{"formula": "Be35PdO36", "sg": "Cm", "xc": "r2SCAN meta-GGA", "largest atomic moment [μB]": 1.06, "magnetisation [T]": 0.00, "lead of parallel spins over the best other order [meV per magnetic atom]": -2}
{"formula": "AlMoO4", "sg": "Cmmm", "xc": "r2SCAN meta-GGA", "largest atomic moment [μB]": 0.31, "magnetisation [T]": 0.00, "lead of parallel spins over the best other order [meV per magnetic atom]": -31}
{"formula": "Fe3B2", "sg": "Cmmm", "xc": "r2SCAN meta-GGA", "largest atomic moment [μB]": 2.86, "magnetisation [T]": 1.86, "size of the spin polarisation at Fermi level [%]": 10, "lead of parallel spins over the best other order [meV per magnetic atom]": 28}
{"formula": "MnCo5", "sg": "P-3m1", "xc": "r2SCAN meta-GGA", "largest atomic moment [μB]": 3.32, "magnetisation [T]": 2.20, "size of the spin polarisation at Fermi level [%]": 66, "lead of parallel spins over the best other order [meV per magnetic atom]": 160}
{"formula": "Ca2NiIr3", "sg": "R-3m", "xc": "r2SCAN meta-GGA", "remark": "the magnetic order is undecided", "largest atomic moment [μB]": 0.23, "magnetisation [T]": 0.07, "size of the spin polarisation at Fermi level [%]": 4, "lead of parallel spins over the best other order [meV per magnetic atom]": 5}
{"formula": "CuV2O6", "sg": "P-1", "xc": "r2SCANh", "remark": "the magnetic order is undecided", "largest atomic moment [μB]": 0.72, "magnetisation [T]": 0.11, "lead of parallel spins over the best other order [meV per magnetic atom]": 0.0, "experiment": "ordered moment 0.7 μB (triclinic, for Cu, 0 K, powder neutron diffraction with NMR extrapolation)"}
{"formula": "Fe2Ga", "sg": "Pnma", "xc": "r2SCAN meta-GGA", "largest atomic moment [μB]": 2.66, "magnetisation [T]": 1.56, "size of the spin polarisation at Fermi level [%]": 14, "lead of parallel spins over the best other order [meV per magnetic atom]": 113}
{"formula": "V3AsN", "sg": "Cmcm", "xc": "r2SCAN meta-GGA", "largest atomic moment [μB]": 0.94, "magnetisation [T]": 0.00, "size of the spin polarisation at Fermi level [%]": 0.00, "lead of parallel spins over the best other order [meV per magnetic atom]": -17}